Computed values

antifluorite Li2Te (Fm-3m, No. 225), at 0.5 GPa by RPBE => mean electron effective mass 0.37 m_e
ordered MgSn0.5Ge0.5O3 (R3, No. 146), -1% biaxial strain parallel to (11-20) by rigid-ion Morse (force field) => volume 10.3 Å³/atom
RuCuAl12 (Amm2), at 10 GPa by PBEsol => lowest optical phonon at the zone centre (negative if imaginary) -43.36 cm⁻¹
TiVS3Se (P3m1, No. 156) by r²SCAN+rVV10 => density of states within about 0.2 eV of the Fermi level 0.162 states/eV per atom, spin polarisation near the Fermi level -24.06 %, largest spin moment on one atom 1.042 μB
ordered Cd0.5Hg0.5Se0.5Te0.5 (P3m1, No. 156) by LDA (remark: doubtful: it includes the strain energy of another functional's geometry) => formation energy -0.28 eV/atom
TaIrO4 (P21/c, No. 14), constrained to the TaNbO4 lattice by RPBE => computed band gap 0.48 eV
BaTi2HfO6 (R32), at 6 GPa by PBEsol => lattice constant a 5.538 Å, lattice constant c 13.03 Å, density 7.306 g/cm³, mean distance to the nearest neighbour 2.013 Å, shortest distance from Hf to its first shell of neighbours 2.023 Å, longest distance from Hf to its first shell of neighbours 2.023 Å
trigonal Se (P3221, No. 154), under uniaxial strain of -2.25% in the [11-20] direction by revPBE+D3 => mean electron effective mass 0.12 m_e
Hf2SiN4 (Fd-3m, No. 227), +1% biaxial strain parallel to (111) by r2SCAN => energy relative to the unstrained cell 3.607 meV/atom, mean in-plane stress, positive in tension 5.210 GPa
KAgH2O2 (Pma2, No. 28) by LDA => volume 10.7 Å³/atom
Ni2RhCo (Fm-3m) by LDA => density of states within about 0.2 eV of the Fermi level 1.832 states/eV per atom, mean Fermi velocity 1.908 10⁵ m/s, spin polarisation near the Fermi level -40.93 %, largest spin moment on one atom 1.711 μB
Zr2SnPtS8 (C2/m, No. 12), 67% unlike-species pairs, C2/m ordering by PBEsol0 => computed band gap 2.02 eV
CdSe (Fm-3m, No. 225), initial structure: rock salt by r²SCAN+D3(BJ) => energy relative to the wurtzite structure 68.18 meV/atom
TaMoS2Te2 (P3m1, No. 156), +1.6% biaxial strain parallel to (0001) by RPBE => computed band gap 0.00 eV
AgInPCl (P3m1, No. 156), +1.5% biaxial strain parallel to (10-10) by HSE06@PBE => computed band gap 1.38 eV
2H-GaSb, under uniaxial strain of -2.4% in the [11-20] direction by PBEsol => computed band gap 0.00 eV; vs measured: GaSb (P63mc): band gap = 0.84 eV (nanostructure, monochromated valence EELS onset)
BaZr3 (Fm-3m) by PBE (remark: doubtful) => density of states within about 0.2 eV of the Fermi level 1.497 states/eV per atom, mean Fermi velocity 2.262 10⁵ m/s
SnGe2O6 (C2/c, No. 15), biaxially strained by +1% in the (001) plane, cell otherwise fixed by rigid-ion Morse (force field) => energy relative to the unstrained cell 2.149 meV/atom, mean in-plane stress, positive in tension 2.450 GPa
Pb2MgSe2Te (P-3m1, No. 164), under uniaxial strain of +1.6% in the [0001] direction by PET-MAD-S 1.6 (machine-learned potential) => energy relative to the unstrained cell 1.258 meV/atom, uniaxial stress, positive in tension 0.912 GPa
TiNi15Al4 (P4/mmm, No. 123), -0.75% biaxial strain parallel to (110) by PBEsol (remark: doubtful) => density of states within about 0.4 eV of the Fermi level 0.786 states/eV per atom
Sr3Hf2ZrO9 (P-3m1, No. 164) by SevenNet-0 (machine-learned potential) => lowest optical phonon at the zone centre (negative if imaginary) -115.9 cm⁻¹
RhCoAl2 (P4/mmm) by LDA (VWN) => density of states within about 0.2 eV of the Fermi level 0.419 states/eV per atom, mean Fermi velocity 3.222 10⁵ m/s, largest spin moment on one atom 0.000 μB
ordered Ba0.5Ca0.5VO3 (P4/mmm, No. 123) by PBE => density 5.307 g/cm³, mean distance to the nearest neighbour 2.079 Å, lattice constant a 3.891 Å, lattice constant c 7.755 Å, mean distance from the Ba site to its 12 nearest neighbours 2.805 Å
Ga2InBN4 (Pm, No. 6) by PBEsol (remark: doubtful) => hole mass (harmonic mean over directions) 0.456 m_e